In6AlSb7 [R3m, #160]; PBEsol (remark: without LO-TO splitting); highest zone-center phonon frequency 302 cm⁻¹
CaSbNO2 [Ima2, #46]; revPBE0; calculated band gap 2.18 eV
CoPtH6 [R-3, #148]; PBEsol; lowest optical phonon at the zone centre (negative if imaginary) -160.0 cm⁻¹
Gd4O4SeS [C2/m, #12]; PBEsol; mean distance from S to its 6 nearest neighbours 2.918 Å; mean distance from Se to its 6 nearest neighbours 2.934 Å
SrZn2F6 [C2/m], +1.2% biaxial strain in the (001) plane; r2SCAN; static dielectric constant 7.6
AuSnBi [F-43m, #216]; MACE-MPA-0 (machine-learned potential); volume 28.1 Å³ per atom
Ga2PN [P4/mmm, #123], biaxially strained by -2.4% in the (001) plane; r2SCAN (remark: without LO-TO splitting); highest zone-center phonon frequency 393 cm⁻¹
ScCuRhSi2 [I-4m2]; SevenNet-l3i5 (machine-learned potential); elastic constant C44 45.85 GPa; Poisson's ratio (Hill average) 0.369; longitudinal speed of sound in a polycrystal 5.859 km/s; transverse speed of sound in a polycrystal 2.672 km/s; elastic Debye temperature 362.4 K
ordered ZnGaSnSb2.5As0.5 [C2, #5]; r2SCAN; formation energy -0.13 eV per atom
Sr2GeSe3 [P-3m1, #164], with the lattice vectors of Sr2SnSe3; PBEsol; mean distance to the nearest neighbour 3.040 Å; mean distance from the Ge site to its 6 nearest neighbours 2.949 Å
In2S2Se [Imm2]; r²SCAN+D3(BJ) (remark: doubtful: it includes the strain energy of another functional's geometry); formation energy -0.75 eV per atom
Mo4Ir3Pt [Fmm2]; LDA; density of states within about 0.2 eV of the Fermi level 0.593 states/eV per atom
C2H3AgClN [P21/m, #11]; DD-r²SCANH; calculated band gap 5.89 eV
TlLiZn3O4 [Cm, #8]; MN15-L; calculated band gap 2.14 eV
Na3In2GaO6 [P-31m], +1% uniaxial strain along [0001]; DD-PBE0; calculated smallest direct gap 4.856 eV
Ba2Zn3 [R-3m, #166], with the lattice vectors of Ba2Au3; r2SCAN; calculated band gap 0.00 eV
KBr3 [P-1, #2]; evGW0@r²SCAN; calculated band gap 4.19 eV
Sr2NCl [P63/mmc, #194]; DD-RSH-CAM; calculated band gap 3.65 eV
ZrSe [P4/nmm, #129]; rVV10; calculated band gap 0.00 eV
In2AuSn2 [P3m1, #156]; WC; density of states within about 0.2 eV of the Fermi level 0.428 states/eV per atom
Fr2PtH2 [I4/mmm, #139]; MS2; volume 26.6 Å³ per atom
NbSi3CGe3 [Pmm2, #25]; GFN1-xTB (tight binding) (remark: without LO-TO splitting); highest zone-center phonon frequency 752 cm⁻¹
Ti3NbGa2N2 [P3m1, #156]; HISS; density of states within about 0.2 eV of the Fermi level 0.326 states/eV per atom
ordered PbSe0.5Te0.5 [Pmm2, #25]; HSE06; calculated band gap 0.92 eV [experimental value: PbSe0.5Te0.5 (alloy, Fm-3m): band gap 0.3 eV (300 K, optical gap)]